formula & space group & functional & remark & result & experiment \\
\hline
Sc2Ir5B3 & P4/mbm, tetragonal & DFT (PBE) & - & formation energy -0.8 eV/atom & - \\
Gd2ZnIn & Fm-3m, cubic & DFT (PBE) & - & shear modulus 25.6 GPa; elastic modulus (E) 66 GPa & - \\
211 MAX phase Ta2AlC & - & DFT (PBE) & - & average volume per atom 14 Å³/atom & - \\
BaCuBi & P6_3/mmc, hexagonal & DFT (r2SCAN) & - & magnetic moment per atom 0.0 μB/atom & - \\
CsBiHg2Cl6 & Pc, monoclinic & r2SCAN+rVV10 & - & magnetic moment per atom 0.0 μB/atom & - \\
LaTe3 & Pm-3m, cubic & DFT (PBE) & - & average volume per atom 30 Å³/atom & - \\
Na2NiIO6 & C2/c, monoclinic & r2SCAN+U & - & theoretical bandgap 0.7 eV & - \\
FeMoO4 & P-1 & r2SCAN+U & - & average volume per atom 11 Å³/atom & - \\
Dy2NiO4 & Pbam & r2SCAN+U & - & density ρ 8.75 g cm⁻³ & - \\
AuIn2 & R-3m, rhombohedral & DFT (r2SCAN) & - & formation energy -0.2 eV/atom & AuIn2 (Fm-3m): formation enthalpy = -18 kcal/mol (298.15 K) \\
Ca3AsN & Pnma & DFT (PBE) & - & magnetic moment per atom 0.0 μB/atom & - \\
KTaO3 & Pm-3m & G0W0 with the Bethe-Salpeter equation (from r2SCAN) & estimated for the indirect exciton, with the direct one at 4.34 eV & theoretical E_g^opt (G0W0+BSE) 3.64 eV & band gap = 3.5 eV (powder, diffuse reflectance) \\